Calculated properties

- NaMg2AlS4 (No. 121): MACE-MPA-0 (machine-learned potential) volume per atom 23.0 Å³ per atom
- Pt2NiPdAu2Ga2 (No. 99): DFT-r2SCAN volume per atom 14.8 Å³ per atom
- RuO2 (P42/mnm): HISS volume per atom 10.2 Å³ per atom [measured: volume = 10.45 Å³/atom (diffraction)]
- ordered TiIn0.8Al0.2 (No. 123): DFT-PBEsol volume per atom 17.9 Å³ per atom
- Rb3HCl2 (No. 164): DFT-r2SCAN volume per atom 33.4 Å³ per atom
- antimony(III) telluride (Sb2Te3) (No. 164): r2SCAN+D3(BJ) volume per atom 33.3 Å³ per atom [measured: Sb2Te3 (R-3m): volume = 31.24 Å³/atom (diffraction)]
- Pd6Cu6InSn2 (C2/m): PET-MAD-S 1.6 (machine-learned potential) volume per atom 14.8 Å³ per atom
- SiGeC2 (Cm): DFT-r2SCAN volume per atom 11.1 Å³ per atom
- GaSiO3 (No. 162): MACE-MPA-0 (machine-learned potential) volume per atom 12.0 Å³ per atom
- CaHfN2 (No. 166): r2SCAN+D3(BJ) volume per atom 12.9 Å³ per atom
- Rb2WClI3Br2 (No. 8): PET-MAD-S 1.6 (machine-learned potential) volume per atom 36.0 Å³ per atom
- Ni2Al3 (No. 139): DFT-PBEsol volume per atom 12.5 Å³ per atom
- Sc3BC3 (P4/mmm): PET-OMat-S (machine-learned potential) volume per atom 12.3 Å³ per atom
- Cu2SnSeTe2 (No. 36): PET-OMAD-S (machine-learned potential) volume per atom 26.3 Å³ per atom
- ordered HgS0.4Se0.6 (No. 8): DFT-r2SCAN volume per atom 28.2 Å³ per atom
- AgCu2 (No. 139): DFT-PBEsol volume per atom 13.2 Å³ per atom